Calculated properties

## cadmium dichloride (CdCl2) (R-3m, No. 166)
rev-vdW-DF2 results
remark: without LO-TO splitting
highest phonon wavenumber at q = 0 (without LO–TO splitting): 224 cm-1

## In2Ag4Cl5Br (P3m1, No. 156), (10-10) biaxial strain, ε = -1%
SevenNet-0 (machine-learned potential) results
E_strain: 0.370 meV per atom
mean biaxial stress (tension positive): -0.183 GPa

## cubic double perovskite barium magnesium tungstate, uniaxially strained by -1.5% along [001]
GGA-PBE results
total (electronic + ionic) dielectric constant: 23.3
experiment: unstrained Ba2MgWO6 (complex perovskite, Fm-3m): static permittivity = 19 (at microwave frequency)

## HgZnS2 (P3m1, No. 156), at 1 GPa
GGA-PBEsol results
a: 3.925 angstrom
c: 6.558 angstrom
theoretical density: 6.264 g/cm³
mean NN distance: 2.366 angstrom
shortest bond length from S to its first coordination sphere: 2.301 angstrom
longest S–neighbour distance in the first coordination sphere: 2.509 angstrom

## tungsten(IV) sulfide (WS2) (P63/mmc, No. 194), uniaxially strained by +1.5% along [1-100]
GGA-PBE results
orientationally averaged effective hole mass (harmonic average): 0.600 mₑ
experiment: WS2 (single layer, P63/mmc): hole mass = 0.39 m_e (monolayer, film, 300 K, parabolic fit of ARPES bands)

## NaLiSiH6 (F-43m, No. 216)
PBEsol+D3(BJ) results
C44: 23.69 GPa
Hill-averaged Poisson ratio: 0.215
aggregate compressional wave velocity VP: 7.377 km s⁻¹
aggregate shear-wave velocity VS: 4.446 km s⁻¹
θD from elastic constants: 703.0 K

## alpha-dibismuth triselenide
PET-OMat-S+D3(BJ) (machine-learned potential) results
C44: 20.86 GPa
Hill-averaged Poisson ratio: 0.284

## CdGeAs2 (Aem2), -0.8% biaxial strain in the (100) plane
PET-MAD-S 1.6 (machine-learned potential) results
E_strain: 1.049 meV per atom
mean biaxial stress (tension positive): -0.852 GPa

## monoclinic disodium carbonate, (001) biaxial strain, ε = -2.4%
rSCAN results
theoretical lowest direct band-gap energy E_dir: 4.542 eV

## In3Ga2P2As3 (R3m, No. 160)
r²SCAN+rVV10 results
theoretical band gap: 0.32 eV

## Li2ZnVO4 (P-6m2, No. 187)
GGA-PBE results
remark: doubtful
electronic density of states near the Fermi level (within about 0.2 eV): 0.083 states/eV per atom

## Y2Sc3In2N7 (R3m), +1% biaxial strain in the (0001) plane
PET-OMat-S+D3(BJ) (machine-learned potential) results
cell volume per atom: 12.7 Å³/atom

## ScTaP2Cl2 (R-3m, No. 166)
PET-OMat-S (machine-learned potential) results
softest optical mode frequency at q = 0 (negative if unstable): -117.4 cm-1

## Al3NP2 (P3m1, No. 156)
B3PW91 results
theoretical lowest direct band-gap energy E_dir: 1.311 eV

## CaCdMo2O8 (I-4)
SevenNet-l3i5 (machine-learned potential) results
bulk modulus B: 80 GPa

## Cs2ClI (R-3m, No. 166)
MACE-MPA-0 (machine-learned potential) results
C44: 4.70 GPa
Hill-averaged Poisson ratio: 0.335
aggregate compressional wave velocity VP: 1.804 km s⁻¹
aggregate shear-wave velocity VS: 0.899 km s⁻¹
θD from elastic constants: 80.90 K

## La3MnBr3 (Pm-3m, No. 221), (111)-layered antiferromagnetic order
GGA-PBE results
largest local spin magnetic moment μ_spin: 3.159 μ_B
ΔE vs. FM start: -159.7 meV per Mn atom

## vanadium(IV) oxide(B)
GGA-PBE results
cell volume per atom: 11.4 Å³/atom
experiment: volume = 11.42 Å³/atom (diffraction)

## Hf2ZrTiS2Se6 (Cm, No. 8), (100) biaxial strain, ε = -1.5%
rev-vdW-DF2 results
electronic density of states near the Fermi level (within about 0.4 eV): 0.187 states/eV per atom
E_strain: 4.816 meV per atom
mean biaxial stress (tension positive): -2.193 GPa

## beta-niobyl phosphate (Pnma, No. 62), uniaxially strained by -1% along [100]
GGA-PBEsol results
effective mass of electrons: 0.81 mₑ

## MoSSe, two-dimensional (2D) nanosheet, uniaxial Δa/a0 = +3.6%, with a the shortest lattice vector
PBE+rVV10L results
remark: doubtful
EA: 3.89 eV

## Si2As3PO14 (P1, No. 1), (001) biaxial strain, ε = -1%
PET-OMAD-S (machine-learned potential) results
E_strain: 1.993 meV per atom
mean biaxial stress (tension positive): -3.043 GPa

## Sr2PtSO6 (C2/m, No. 12)
GGA-PBEsol results
ΔHf: -1.77 eV atom⁻¹

## Au3Mg (Pm-3m, No. 221)
EAM (force field) results
Voigt–Reuss–Hill shear modulus: 27.50 GPa
modulus of elasticity (Hill average): 77.09 GPa
C11: 148.0 GPa
C12: 121.5 GPa
C44: 44.59 GPa
Hill-averaged Poisson ratio: 0.401

## anti-Ruddlesden-Popper Sr4P2O, (001) biaxial strain, ε = +4.5%
GGA-PBE results
theoretical band gap: 1.01 eV

## La2ScInO6 (P21/c)
GGA-PBEsol results
bulk modulus B: 161 GPa

## CrMn2Ni3P3 (Amm2, No. 38), (010) biaxial strain, ε = -2%
PET-OMat-S (machine-learned potential) results
cell volume per atom: 11.2 Å³/atom

## B-diniobium pentoxide (C2/c, No. 15)
PBE+D2 results
theoretical band gap: 2.64 eV
experiment: Nb2O5 (phase not stated): band gap = 3.4 eV (n-type)

## CdSnO2 (P21/m, No. 11), at 12 GPa
PBE+D3(BJ) results
cell volume per atom: 13.1 Å³/atom

## Li2HSeCl (Imma, No. 74)
GGA-PBEsol results
aggregate shear-wave velocity VS: 1.265 km s⁻¹
θD from elastic constants: 158.1 K

## platinum disulphide (PtS2), two-dimensional (2D) nanosheet, isotropic in-plane strain of +1%
r²SCAN results
remark: doubtful: the k-points may have missed a band edge, or a crossing of bands
effective mass of electrons: 0.38 mₑ

## CaNiO2 (R-3m)
GGA-PBEsol results
orientationally averaged effective hole mass (harmonic average): 0.979 mₑ
largest local spin magnetic moment μ_spin: 1.502 μ_B